Calculations on RbAcSeTe in No. 160 with PBEsol yield an enthalpy of formation of -1.6 eV per atom.

Calculations on RuRhCdSn in No. 216 with PET-OMat-S (machine-learned potential) yield an enthalpy of formation of -0.1 eV per atom.

Calculations on ordered Sn₀.₃₇₅Si₀.₁₂₅Ge₀.₅ in No. 8 (at 0.5 GPa) with r2SCAN yield a cell length a of 14.10 Å, a b lattice parameter of 4.209 Å, a unit cell dimension c of 7.325 Å, a theoretical density of 5.233 g/cc, a mean NN distance of 2.524 Å and a shortest bond length from Ge to its first coordination sphere of 2.466 Å.

With r2SCAN, we obtain for Rh3Ni in P-6m2 (remark: not the ground state; doubtful) an enthalpy of formation of 0.1 eV per atom.

Calculations on InAlZnO₄ in No. 160 with PBEsol yield an enthalpy of formation of -2.1 eV per atom.

Calculations on HgZnSe2 in P-4m2 with Stillinger-Weber (force field) (remark: without LO-TO splitting) yield a highest Γ-point phonon frequency of 310 cm-1.

Calculations on CaFeOSe in No. 4 with PBE0 yield a calculated band-gap energy of 3.7 eV. Measurements on CaFeOSe (orthorhombic layered, corner-shared FeSe2O2 tetrahedra, Pnma) find a band gap of 1.83 eV (single crystal, 300 K, single-crystal optical absorption).

Calculations on Hf3TaP4 in P3m1 with r2SCAN yield a DOS within ~0.2 eV of EF of 0.316 states/eV per atom.

Calculations on Sr₂PdPtP₂ in No. 7 with PBEsol yield a lowest zone-center optical phonon frequency (negative if imaginary) of 78.25 cm-1.

Calculations on MoPt₈ in No. 139 with PET-OMat-S (machine-learned potential) yield a cell volume per atom of 16 Å^3/atom.

Calculations on ZnAg₅ in No. 123 with PET-OMAD-S (machine-learned potential) yield a VRH shear modulus G of 38.66 GPa, an E_VRH of 104.1 GPa, an elastic tensor component C11 of 173.5 GPa, an elastic tensor component C12 of 68.88 GPa, an elastic tensor component C13 of 98.71 GPa and an elastic tensor component C33 of 138.8 GPa.

Calculations on trinickel carbide in No. 167 (biaxial ε∥ = -1%, (101̄0) plane) with HSEsol yield a DOS within ~0.2 eV of EF of 0.349 states/eV per atom, a strain energy per atom of 1.324 meV/atom and an average in-plane stress (tensile positive) of -2.556 GPa.

Calculations on KBeN in No. 64 with PBEsol yield an εs of 9.

With PET-OMAD-S+D3(BJ) (machine-learned potential), we obtain for InGaS2 in Cm (remark: doubtful: it relaxed to a cell whose proportions differ from the given one's by over 8%) a cell volume per atom of 20 Å^3/atom.

With SCAN, we obtain for InNiBi in F-43m a calculated band-gap energy of 0.0 eV.

With r2SCAN, we obtain for monoclinic silver(I) carbonate (at 10 GPa) (remark: without LO-TO splitting) a highest Γ-point phonon frequency of 1573 cm-1.